Calculated properties

Compound & Space group & Method & Remark & Result & experiment \\
\hline
Ag3Au2Ga & Pmm2 & r²SCAN & - & mean interband ε″ (800–2500 nm) 48 & - \\
RhIrO4 & Cmmm & r²SCAN & - & bulk modulus B_0 277 GPa & - \\
CaTi2O4-type MgCr2O4 & - & r²SCAN & - & Curie–Weiss temperature -341 K & MgCr2O4 (Fd-3m): Curie-Weiss temperature = -346 K (from the magnetic susceptibility) \\
NaTl(BF4)2 & P-3 & r²SCAN & - & effective hole mass parallel to the ab plane 5.0 m_0 & - \\
Ba4Ir2O9 & P-3m1 & r²SCAN & - & bulk modulus B_0 93 GPa & - \\
Nd3O3(PO4) & C2/m & HSE06 & 4f levels left out & calculated smallest direct gap 5.63 eV & - \\
LaFe2Al5 & Immm & r²SCAN & - & shear modulus 56.1 GPa; elastic modulus (E) 138 GPa; negative ratio of transverse to axial strain 0.23; theoretical density 4.55 g/cc; modulus of hydrostatic compression 83.7 GPa; Ranganathan–Ostoja-Starzewski anisotropy index 0.19 & - \\
MgHgS2 & I-42d & r²SCAN & - & E_above_hull 36 meV/atom; E_coh 2.94 eV per atom; theoretical density 4.95 g/cc; formation energy with SOC -0.930 eV per atom & - \\
CaCu4As2 & P4_2/mnm & r²SCAN & - & real part of the dielectric function at 633 nm 8.9; dielectric loss factor ε″ at 633 nm wavelength 23 & - \\
BiAuSe2 & R-3m & r2SCAN+rVV10 shifted to the HSE06 gap & - & index of refraction at 589 nm for light polarized perpendicular to the c-axis 4.00; c-axis refractive index at 589 nm 3.86 & - \\
Ba3Sb2O6 & C2/m & r²SCAN & - & electron effective mass along a direction 25° from [101] 0.28 m_0; electron mass parallel to the b-axis 0.41 m_0; electron effective mass along a direction 3° from [10−1] 0.74 m_0 & - \\
C12H13Br2N3Pd & P-1 & r2SCAN+rVV10 & - & conduction-band effective mass 3.50 m_0 & - \\